Calculated properties

BeCd₃S₃Se (space group R3m, no. 160), [11̄00]–[112̄0] shear strain: +4.5% by HSE06@PBE => computed min. direct gap 2.315 eV
MoWS₄ (space group P6̄m2, no. 187) by PBE0@PBE => computed min. direct gap 2.894 eV [measured: Mo0.5W0.5S2 (alloy, P63/mmc): smallest direct gap = 1.86 eV (300 K, A exciton transition energy, exciton binding not added)]
SiO2 (space group P6422) by HSE06@PBE => computed min. direct gap 7.571 eV [measured: SiO2 (P42/mnm): optical gap = 8.75 eV (single crystal, 290 K, optical absorption threshold)]
Hf₃SrBa₂O₉ (space group P3̄m1, no. 164) by HSE06 hybrid DFT => computed min. direct gap 5.340 eV
Li2IBr (space group P4/mmm) by HSE06 hybrid DFT => computed min. direct gap 5.511 eV
Sn3N4 (space group I-43d) by HSE06@PBE (remark: doubtful: a single step from semilocal orbitals may not be sound here) => computed min. direct gap 0.778 eV [measured: Sn3N4 (γ, spinel, Fd-3m): band gap = 1.6 eV (direct, approximate)]
Mg₃SSe₂ (space group P3m1, no. 156) by GW (G0W0@PBE) => computed min. direct gap 3.893 eV
Zn₂HgTe₃ (space group P6₃mc, no. 186) by HSE06@PBE => computed min. direct gap 1.125 eV